Formula & Symmetry & System & Theory & Remark & Result & measured \\
\hline
Al3MgN5Sn & C222_1, No. 20 & - & r²SCAN & - & K0 179 GPa & - \\
GaRbSe2 & C2/c, No. 15 & - & r²SCAN & - & E_form -1.15 eV atom⁻¹ & - \\
AlCaPd4 & P6/mmm, No. 191 & - & r²SCAN & - & E_form -0.75 eV atom⁻¹ & - \\
NO4Sr3V & P2_1/c, No. 14 & - & r²SCAN & - & shear modulus G 44 GPa; modulus of elasticity 106 GPa & - \\
PtSr2 & Fm-3m, No. 225 & (111) facet & r2SCAN+rVV10 & - & work function φ 2.77 eV & - \\
K6Si2H5S4F & C2 & - & derived from HSE06, and from the study of self-trapping (r2SCAN, with the carrier's self-interaction removed), with any spin-orbit correction & - & calculated conduction band minimum relative to the small hole polaron level, with any spin-orbit correction to Eg 3.10 eV & - \\
CdCl2 & R-3m, No. 166 & - & r2SCAN0 & - & cell volume per atom 26.2 Å³ per atom & volume = 24.94 Å³/atom (diffraction) \\
LiTb4Ni & P4/mcc & - & r²SCAN & 4f moments left out; the magnetic order is undecided & magnetization M 0.16 μB/atom & - \\
ThCu2Zn3 & P6/mmm & - & r²SCAN & - & E_form -0.31 eV atom⁻¹ & - \\
TaVO4 & I41md & - & r2SCAN+rVV10 & - & cell volume per atom 11.0 Å³ per atom & - \\
C3Ta4 & Pm-3m, No. 221 & (100) facet, slab: large & r²SCAN & - & r²SCAN adsorption energy of F -2.01 eV & - \\
HoPt3 & Pm-3m, No. 221 & - & r²SCAN & - & E_form -1.14 eV atom⁻¹ & - \\
RbLi3Sc2Sb2Te2 & R3m & - & r2SCAN+rVV10 & - & crystal density 4.55 g/cm3; E_compound − E_competing phases 89 meV per atom; energy of cohesion 3.56 eV atom⁻¹ & - \\
InN2Re & Imma, No. 74 & - & r²SCAN & - & crystal density 7.04 g/cm3; E_compound − E_competing phases 225 meV per atom; energy of cohesion 4.69 eV atom⁻¹; D(EF) 0.35 per eV per atom & - \\
Sr3Cu2Mo4O16 & P-1 & - & r2SCAN+U & - & E_form -2.27 eV atom⁻¹ & - \\
CdF8Y2 & P2_1/c, No. 14 & - & r²SCAN & - & r2SCAN electronic dielectric constant 2.47 & - \\
Cs3Gd2I9 & P63/mmc & - & r2SCAN+rVV10 & the magnetic order is undecided & magnetization M 0.00 μB/atom & - \\
BiSSbSe2 & P-6m2, No. 187 & orbitals: Bi S Sb Se & r2SCAN+D4 & - & relative Sb-p weight at the valence band edge of the isolated layer 1 %; Se s-projected share of the highest occupied states of the isolated monolayer 0.00 %; relative Se-p weight at the valence band edge of the isolated layer 54 %; Bi s-orbital character of the CBM in the freestanding monolayer 1 %; Bi p contribution to the monolayer conduction band minimum 25 %; S s-orbital character of the CBM in the freestanding monolayer 9 % & - \\
Al3Pd & Cmcm, No. 63 & (131) facet & r²SCAN & - & surface energy per unit area 1.12 J m⁻² & - \\
B6ErHoOs & Pbam, No. 55 & (231) facet & r2SCAN+rVV10 & - & surface energy per unit area 2.80 J m⁻² & - \\
Se2TlY & R-3m, No. 166 & (10-14) facet & r2SCAN+rVV10 & - & ionisation energy I at the semilocal level 4.13 eV; electron affinity (semilocal DFT) 2.83 eV & - \\
MnU4N8 & P-1 & neutral N vacancy, N-rich & r²SCAN & - & E_f 0.73 eV & - \\
AlAu6Li5 & P2/m, No. 10 & (001) facet & r²SCAN & - & work function φ 3.94 eV & - \\
C8CsP4S8Ta16 & P-6m2, No. 187 & (0001) facet, slab: large & r²SCAN & - & r²SCAN adsorption energy of O 1.90 eV & - \\